Simulation summary

monoclinic Fe2S3Se (space group Pm, #6) by r2SCAN meta-GGA → average volume per atom 14 Å^3/atom
tetragonal GeS4Zn2 (space group I-42m, #121) by r2SCAN meta-GGA → average volume per atom 21 Å^3/atom
tetragonal CoSn2 (space group I4/mcm, #140) by r2SCAN meta-GGA → average volume per atom 18 Å^3/atom; vs measured: volume 18.42 Å³/atom (diffraction)
hexagonal RbTe2Y (space group P63/mmc, #194) by r2SCAN+rVV10 → average volume per atom 37 Å^3/atom
monoclinic F5InMg (space group C2/c, #15) by r2SCAN meta-GGA → average volume per atom 13 Å^3/atom
orthorhombic BaO5SnSr2 (space group Immm, #71) by r2SCAN meta-GGA → average volume per atom 16 Å^3/atom
tetragonal As2OYb4 (space group I4/mmm, #139) by r2SCAN meta-GGA → average volume per atom 22 Å^3/atom
tetragonal Cu2GaInSe4 (space group I-4, #82) by r2SCAN meta-GGA → average volume per atom 23 Å^3/atom
trigonal In2Mg2Se5 (space group P-3m1, #164) by r2SCAN+rVV10 → average volume per atom 26 Å^3/atom
Cu2InAlSe4 (space group I-42m) by r2SCAN meta-GGA → average volume per atom 23 Å^3/atom
hexagonal ClHOSr (space group P63mc, #186) by r2SCAN meta-GGA → average volume per atom 19 Å^3/atom
Tl2WCl6 (space group I4/mmm) by r2SCAN+U+rVV10 → average volume per atom 26 Å^3/atom
tetragonal AsCa4OSb (space group I4mm, #107) by r2SCAN meta-GGA → average volume per atom 24 Å^3/atom
orthorhombic CaN4Ta2 (space group Cmcm, #63) by r2SCAN meta-GGA → average volume per atom 12 Å^3/atom
orthorhombic Er2O4Sr (space group Pnma, #62) by r2SCAN meta-GGA → average volume per atom 14 Å^3/atom
LiZnBO3 (space group P-1) by r2SCAN meta-GGA → average volume per atom 10 Å^3/atom
ZnFeSi2O6 (space group C2/c) by r2SCAN+U → average volume per atom 11 Å^3/atom
monoclinic Ge4STe3 (space group P2/c, #13) by r2SCAN+rVV10 → average volume per atom 26 Å^3/atom
monoclinic S6Sn5 (space group C2/m, #12) by r2SCAN+rVV10 → average volume per atom 24 Å^3/atom
cubic CaCu3O12Pt4 (space group Im-3, #204) by r2SCAN meta-GGA → average volume per atom 11 Å^3/atom; vs measured: volume 10.50 Å³/atom (diffraction)
GdBiO4 (space group P21/c) by r2SCAN meta-GGA → average volume per atom 14 Å^3/atom
rhombohedral AlO3Y (space group R-3c, #167) by r2SCAN meta-GGA → average volume per atom 10 Å^3/atom; vs measured: AlO3Y (P63/mmc): volume 12.34 Å³/atom (diffraction)
tetragonal LiNi2P2 (space group I4/mmm, #139) by r2SCAN meta-GGA → average volume per atom 13 Å^3/atom; vs measured: volume 13.04 Å³/atom (diffraction)
NpBr3 (space group Cmcm) by r2SCAN+rVV10 → average volume per atom 30 Å^3/atom; vs measured: NpBr3 (P63/m): volume 29.73 Å³/atom (diffraction)